* WS₂ (tungsten sulfide), two-dimensional structure, -2% in-plane biaxial strain: Stillinger-Weber (force field) (remark: without LO-TO splitting) maximum zone-center phonon frequency (no LO-TO splitting) 486 cm^-1
* CrB-type BNi, uniaxial [001] strain of +1.5%, laterally clamped: PET-MAD-S 1.6 (machine-learned potential) (remark: without LO-TO splitting) maximum zone-center phonon frequency (no LO-TO splitting) 705 cm^-1
* half-Heusler MnPtSb: PBEsol (remark: without LO-TO splitting) maximum zone-center phonon frequency (no LO-TO splitting) 177 cm^-1
* MoWO6 (space group P4mm), -2.4% biaxial strain in the (001) plane, other dimensions held: PBE (remark: without LO-TO splitting) maximum zone-center phonon frequency (no LO-TO splitting) 1071 cm^-1
* MoWS4 (space group P-6m2), -0.5% biaxial strain in the (0001) plane: GFN1-xTB (tight binding) (remark: doubtful: it relaxed to a cell whose proportions differ from the given one's by over 8%; without LO-TO splitting) maximum zone-center phonon frequency (no LO-TO splitting) 448 cm^-1
* AuCu₂O₄Sb (space group P2/m): MACE-MPA-0 (machine-learned potential) (remark: without LO-TO splitting) maximum zone-center phonon frequency (no LO-TO splitting) 393 cm^-1
* wurtzite GaSb, -1.5% [0001] uniaxial strain: PBE (remark: without LO-TO splitting) maximum zone-center phonon frequency (no LO-TO splitting) 208 cm^-1 [measured: unstrained GaSb (zinc blende, F-43m): highest zone-centre phonon 225.6 cm⁻¹ (Raman scattering)]
* W2SSe2Te (space group Cm): MACE-MPA-0+D3(BJ) (machine-learned potential) (remark: without LO-TO splitting) maximum zone-center phonon frequency (no LO-TO splitting) 365 cm^-1
* tetragonal Si₂W: PBE (remark: without LO-TO splitting) maximum zone-center phonon frequency (no LO-TO splitting) 437 cm^-1 [measured: Si2W (I4/mmm): highest zone-centre phonon 450 cm⁻¹ (film, Raman scattering)]
* GaSe, sheet, -0.8% biaxial strain in its plane: PBE (remark: without LO-TO splitting) maximum zone-center phonon frequency (no LO-TO splitting) 297 cm^-1
* Bi₄SeTe₂ (space group R3̄m), +1.6% [11̄00] uniaxial strain: PBE+D3(BJ) (remark: without LO-TO splitting) maximum zone-center phonon frequency (no LO-TO splitting) 138 cm^-1
* chalcopyrite As₂CdSi: PET-OMat-S+D3(BJ) (machine-learned potential) (remark: without LO-TO splitting) maximum zone-center phonon frequency (no LO-TO splitting) 387 cm^-1